formula, symmetry, case, method, remark, result, measured
tetragonal BaMnPb2, I4/mmm, -, PBEsol, -, N(E) within ~0.2 eV of EF 0.754 states/eV per atom; maximum local spin moment 3.584 μ_B, -
tetragonal Ba3HfTi2O9, P4mm, -, MACE-MPA-0 (machine-learned potential), -, V/N 13.8 A^3/atom, -
trigonal CuAsPCl, P3m1, -, PBE+D3(BJ), -, Hill-averaged shear modulus GH 18.42 GPa; E_Hill 49.14 GPa; C11 99.18 GPa; C12 37.14 GPa; C13 32.65 GPa, -
hexagonal ReSSe, P63mc, at 1 GPa, r²SCAN+D3(BJ), -, N(E) within ~0.2 eV of EF 0.889 states/eV per atom, -
Sn4Ge2SeTe5, P3m1, +1.5% biaxial strain in the (0001) plane, PBE, -, length of lattice vector a 4.434 angstrom; c-axis lattice parameter 21.80 angstrom; mass density 5.981 g cm⁻³; average nearest-neighbour interatomic distance 2.997 angstrom; shortest Sn–neighbor distance in the first coordination shell 2.920 angstrom; maximum first-shell bond length around tin 3.369 angstrom, -
trigonal lanthanum lutetium oxide, P3m1, -, HSE06@PBE, -, calculated energy band gap 5.86 eV, "LaLuO3 (Pnma): optical gap 5.6 eV (at an unstated temperature, on a single crystal)"
rhombohedral ordered KCl0.8I0.2, R-3m, -, vdW-DF-cx, -, electron effective mass 0.45 m_0, -
Ni3Cd3Te4, Pm, -, LDA, doubtful: it includes the strain energy of another functional's geometry, enthalpy of formation -0.03 eV/atom, -
indium(III) arsenide, -, -1.2% biaxial strain in the (111) plane, PBEsol+D3(BJ), -, strain energy per atom 2.949 meV per atom; mean biaxial stress (tension positive) -1.458 GPa, -
InScZnO4, R3m, +0.8% biaxial strain in the (11-20) plane, PBEsol, -, V/N 12.7 A^3/atom, -
InB5N6, P-62m, -, rev-vdW-DF2, -, enthalpy of formation -0.77 eV/atom, -
rhombohedral YScIn2N4, R-3m, -, PBEsol, -, V/N 12.6 A^3/atom, -